Ba2ScSbO6 [Fm-3m] by MACE-MPA-0 (machine-learned potential) -> mean atomic volume 14.3 Å³ per atom
TaGa [P2₁/m] by rMS-RPBEl -> mean atomic volume 16.2 Å³ per atom
Ni2SiO4 [Fd-3m] by PBEsol -> mean atomic volume 9.2 Å³ per atom; vs measured: volume = 9.30 Å³/atom (293 K, diffraction)
Rb₄HI₃ [Pm3̄m] by PBEsol -> mean atomic volume 45.9 Å³ per atom